{"compound": "KPbBiTeO6", "space_group": "R3", "method": "HSE06 hybrid DFT", "calculated electronic band gap [eV]": 4.25}
{"compound": "TlFe(CO3)(SeO3)", "space_group": "R3", "method": "r2SCAN+U+rVV10", "formation energy from the elements [eV atom⁻¹]": -1.27}
{"compound": "wittichenite BiCu3S3", "method": "r2SCAN meta-GGA", "formation energy from the elements [eV atom⁻¹]": -0.29, "measured": "formation enthalpy = -210 kJ/mol (at 298 K, by electromotive force measurements)"}
{"compound": "ScTaW2C4", "space_group": "R-3m", "method": "r2SCAN meta-GGA", "compression modulus [GPa]": 311}
{"compound": "CeTh7O16", "space_group": "R-3m", "method": "r2SCAN meta-GGA", "volume [Å^3/atom]": 14.5}
{"compound": "CsCe12O24", "space_group": "P-3m1", "method": "r2SCAN meta-GGA", "density [g/cm^3]": 6.95, "ΔE vs. competing phases [meV atom⁻¹]": 3, "atomisation energy per atom [eV atom⁻¹]": 6.77, "electronic density of states at the Fermi level N(E_F) [per eV per atom]": 0.38}
{"compound": "MnCo2Sn3", "space_group": "Cmmm", "method": "r2SCAN meta-GGA", "G-modulus [GPa]": 60, "tensile modulus [GPa]": 149}
{"compound": "SnTaS3", "space_group": "P-1", "method": "r2SCAN+rVV10", "remark": "the magnetic order is undecided", "maximum atomic magnetic moment μ_max [Bohr magnetons]": 0.09, "spontaneous magnetization [T]": 0.01, "absolute DOS spin polarization at E_F [%]": 3, "energy change from FM to the most stable non-FM ordering [meV per magnetic atom]": 1}
{"compound": "La2Ga2Sb", "space_group": "R-3m", "method": "r2SCAN meta-GGA", "volume [Å^3/atom]": 28.3}
{"compound": "CsNdTe2", "space_group": "R-3m", "method": "HSE06 hybrid DFT", "remark": "4f levels left out", "calculated electronic band gap [eV]": 1.96}
{"compound": "Fe2TaGa", "space_group": "Fm-3m", "method": "r2SCAN meta-GGA", "maximum atomic magnetic moment μ_max [Bohr magnetons]": 1.99, "spontaneous magnetization [T]": 0.00, "absolute DOS spin polarization at E_F [%]": 0.00, "energy change from FM to the most stable non-FM ordering [meV per magnetic atom]": -14}
{"compound": "Na18LiSr2Mg19RhBi19(001) surface", "space_group": "P1", "method": "r2SCAN meta-GGA", "remark": "on the Na side of (001), next to Rh", "activation barrier E_a for dissociative adsorption of CH4(g) calculated with the r2SCAN functional [eV]": 0.56, "kinetic barrier to dissociation of surface-bound CH4 with the r2SCAN meta-GGA [eV]": 0.66, "DFT-r2SCAN transition-state energy for bond cleavage in CH4 [eV]": 0.56, "E_ads(dissociated CH4, adjacent fragments, r2SCAN) [eV]": -0.35}
{"compound": "KLa3Eu2", "space_group": "P-3m1", "method": "r2SCAN+rVV10", "density [g/cm^3]": 5.01, "ΔE vs. competing phases [meV atom⁻¹]": 62, "atomisation energy per atom [eV atom⁻¹]": 3.01, "electronic density of states at the Fermi level N(E_F) [per eV per atom]": 1.03}
{"compound": "Ta4CN3", "space_group": "P-6m2", "method": "r2SCAN meta-GGA", "G-modulus [GPa]": 236, "tensile modulus [GPa]": 577}
{"compound": "CsC4", "space_group": "R-3m", "method": "HSE06 hybrid DFT", "calculated electronic band gap [eV]": 0.00}
{"compound": "InGaTeO6", "space_group": "P4_2nm", "method": "r2SCAN+rVV10", "volume [Å^3/atom]": 11.2}
{"compound": "IrSiTe", "space_group": "Pbca", "method": "r2SCAN+rVV10", "calculated electronic band gap [eV]": 0.60}
{"compound": "rhombohedral BiFeO3", "space_group": "R3c", "method": "r2SCAN meta-GGA", "volume [Å^3/atom]": 12.4, "measured": "volume = 12.48 Å³/atom (diffraction)"}
{"compound": "Sc3Hf2N5", "space_group": "C2/m", "method": "r2SCAN meta-GGA", "net magnetic moment μ [μ_B/atom]": 0.00}
{"compound": "Hg2InGaAl2S8", "space_group": "P-4", "system": "(102) surface", "method": "HSE06, as a correction to r2SCAN+rVV10", "remark": "a learned potential puts a cut that couldn't be used 0.09 J/m² lower", "HSE06 ionisation potential (IP) for the lowest-energy facet [eV]": 7.21, "HSE06 electron affinity [eV]": 4.19}
{"compound": "In17N12", "space_group": "R3m", "method": "r2SCAN+rVV10", "flatness of the equilibrium crystal shape": 2.68, "weighted surface energy γ̄ (Wulff shape) [J m⁻²]": 0.81}
{"compound": "4Hb-tantalum disulphide", "space_group": "P6_3/mmc", "method": "r2SCAN+rVV10", "maximum atomic magnetic moment μ_max [Bohr magnetons]": 0.26, "spontaneous magnetization [T]": 0.00, "absolute DOS spin polarization at E_F [%]": 0.00, "energy change from FM to the most stable non-FM ordering [meV per magnetic atom]": -25}
{"compound": "Ta7V7MoO37(TeO3)", "space_group": "Cm", "method": "r2SCAN meta-GGA", "maximum zone-center phonon frequency without the nonanalytic correction [1/cm]": 1063}
{"compound": "Hf7B10N2", "space_group": "P-6m2", "method": "DFT (PBEsol)", "net magnetic moment μ [μ_B/atom]": 0.00}
{"compound": "L21 Ni2ZnGe", "method": "HSE06 hybrid DFT", "density [g/cm^3]": 8.92, "ΔE vs. competing phases [meV atom⁻¹]": 25}
{"compound": "Ir3PtSn4", "space_group": "Pmna", "method": "r2SCAN meta-GGA", "density [g/cm^3]": 13.18, "ΔE vs. competing phases [meV atom⁻¹]": -4, "atomisation energy per atom [eV atom⁻¹]": 5.37, "electronic density of states at the Fermi level N(E_F) [per eV per atom]": 0.36}
{"compound": "La4Zn2TaVO12", "space_group": "P-1", "method": "r2SCAN meta-GGA", "remark": "the magnetic order is undecided", "maximum atomic magnetic moment μ_max [Bohr magnetons]": 1.47, "spontaneous magnetization [T]": 0.09, "energy change from FM to the most stable non-FM ordering [meV per magnetic atom]": -4}
{"compound": "silver orthosilicate", "space_group": "P4_2/n", "method": "DD-r2SCANH with spin-orbit coupling", "smallest vertical gap relative to the band gap E_g, both from DD-r2SCANH [eV]": 0.50}
{"compound": "Hf3GeSi5", "space_group": "Cmcm", "system": "(011) surface", "method": "r2SCAN meta-GGA", "γ_surf [J m⁻²]": 1.41}
{"compound": "Ca4PrTb3Al4Te16", "space_group": "P1", "method": "r2SCAN+rVV10", "formation energy from the elements [eV atom⁻¹]": -1.32}
{"compound": "β-diarsenic tritelluride", "method": "HSE06 hybrid DFT", "calculated electronic band gap [eV]": 0.55, "measured": "As2Te3 (C2/m): band gap = 1.0 eV (298 K)"}
{"compound": "Li2HgAl2S5", "space_group": "C2", "method": "HSE06 hybrid DFT", "calculated lowest direct bandgap [eV]": 3.50}